With r²SCAN+rVV10, we obtain for K₂Sc₂ZrTe₆ (C2/m, no. 12) an effective electron mass in the a direction of 0.50 mₑ, an electron effective mass along [010] of 0.51 mₑ and an electron effective mass perpendicular to the ab plane of 2.1 mₑ.

Calculations on WFe₂Pt₃ (P4/mmm, no. 123) with DFT-r2SCAN yield a volume per atom of 14.4 Å^3/atom.

Calculations on GeICl (Pnma, no. 62) with r²SCAN+rVV10 yield an energy above the ground-state hull of 17 meV atom⁻¹, an E_coh per atom of 2.89 eV per atom, a mass density of 4.31 g/cm^3 and a formation energy with SOC of -0.611 eV per atom.

With DFT-r2SCAN, we obtain for K₃PaF₇ (Cm, no. 8) a volume per atom of 19.4 Å^3/atom.

Calculations on SrCuAu₄Ga₂ (R3̄m, no. 166) with DFT-r2SCAN yield a C_abs/V of a small sphere in water (400–700 nm) of 22 μm²/μm³ and a C_abs/V of a small sphere in water (700–1350 nm) of 2.7 μm²/μm³.

Calculations on Fe₂Ge (P6̄2m, no. 189) with DFT-r2SCAN yield a Fe–Ge nearest-neighbor distance of 2.35 angstrom.

Calculations on C₂₀H₈F₁₀O₄ (P1̄, no. 2) with r²SCAN+rVV10 yield a volume per atom of 10.3 Å^3/atom. In the lab, it shows a volume of 11.55 Å³/atom (203 K, diffraction).

With DFT-r2SCAN, we obtain for DyCoGe (Pnma) a Ge 4p PDOS per atom integrated over occupied states of 3.2 and a Ge 4p-band center vs. EF (occupied states) of -2.91 eV.

Calculations on CaGaO(BO₃) (Ccc2, no. 37) with DFT-r2SCAN yield a r2SCAN band gap without spin-orbit coupling of 4.68 eV.

Calculations on CoIr (Pnma, no. 62) with DFT-r2SCAN yield a minimum Co–Co interatomic distance of 2.59 angstrom and a Co–Ir nearest-neighbor distance of 2.59 angstrom.

With DFT-r2SCAN, we obtain for EuPdGa₃ (Cmcm, no. 63) (remark: metallic, and in good metals electrons carry most of the heat) a K/G of 1.91, a longitudinal wave speed cL of 4.19 km s⁻¹, a transverse sound velocity of 2.33 km s⁻¹, an average acoustic velocity of 2.59 km s⁻¹, a Debye temperature (ΘD) of 287 K and a κ_min of 0.68 W/m·K.

With DFT-r2SCAN, we obtain for Pd₂AuIn₂ (Cmc2₁, no. 36) a 44 component of the elastic stiffness tensor in Voigt notation of 17.8 GPa, a 55 component of the elastic stiffness tensor in Voigt notation of 44.7 GPa and a 66 component of the elastic stiffness tensor in Voigt notation of 29.7 GPa.

With r²SCAN+rVV10, we obtain for Cs₂Be₂AsP (Cm, no. 8) an average QTAIM atomic volume of Cs of 36.9 Å³, an average QTAIM atomic volume of Be of 2.9 Å³, an average QTAIM atomic volume of As of 43.7 Å³ and an average QTAIM atomic volume of P of 42.0 Å³.

With DFT-r2SCAN, we obtain for YbPdAl2 (Cmcm) an ε2^inter(0.5 eV) of 103, an ε2^inter(0.75 eV) of 51, an ε2^inter(1 eV) of 29, an ε2^inter(1.25 eV) of 29, an ε2^inter(1.5 eV) of 20 and an ε2^inter(2 eV) of 14.

Calculations on Mg₂B₂₄C (P4̄n2, no. 118) with DFT-HSE06 yield a calculated band gap Eg of 3.39 eV.

Calculations on CuCm₂(SO₄)₂(TeO₃)₂ (P1̄, no. 2) with DFT-r2SCAN yield a S–O nearest-neighbor distance of 1.46 angstrom, a Te–O nearest-neighbor distance of 1.89 angstrom, a Cu–O nearest-neighbor distance of 1.94 angstrom and a shortest Cm–O bond length of 2.36 angstrom.

With r²SCAN+rVV10 shifted to the HSE06 gap, we obtain for CsK₂InCl₄ (P2/m, no. 10) a long-wavelength refractive index of 1.72, an ε_inf of 2.97, an index of refraction at 589 nm of 1.77, a long-wavelength birefringence of 0.009, a Δn at 589 nm of 0.009 and a constringence of 23.

With DFT-r2SCAN, we obtain for La₃Rh₃Zn (Cmcm, no. 63) an electronic density of states at the Fermi level N(EF) of 0.64 per eV per atom.

Calculations on SrRh6GeAs3 (P-6m2) with DFT-r2SCAN yield a reflectance at 450 nm of 54 %, a reflectance at 550 nm of 51 %, a reflectance at 633 nm of 52 % and a reflectance at 650 nm of 53 %.

Calculations on Ba2In2Ge (C2/m) with DFT-r2SCAN yield a volume per atom of 35.4 Å^3/atom.

With r²SCAN+rVV10, we obtain for La₆Ge₃TeSe₂ (C2/m, no. 12) an ε2^inter(3 eV) of 8.8 and an ε2^inter(5 eV) of 8.6.

With DFT-r2SCAN, we obtain for ZrTiC (C2/m, no. 12) a L* value of 71, a color coordinate a* of 2, a CIELAB yellow-blue coordinate b* of 5 and a C* (CIELAB color) of 6.

With DFT-HSE06, we obtain for Sc₄Sb₂AsP (P2/m, no. 10) a calculated band-gap energy (incl. SOC) of 0.00 eV.

With DFT-r2SCAN, we obtain for MgIn₅Sn (P4/mmm, no. 123) an In 5s projected DOS at the Fermi level (states/eV per In atom) of 0.13, an In 5p projected DOS at the Fermi level (states/eV per In atom) of 0.30, a Sn 5s projected DOS at the Fermi level (states/eV per Sn atom) of 0.090 and a Sn 5p projected DOS at the Fermi level (states/eV per Sn atom) of 0.34.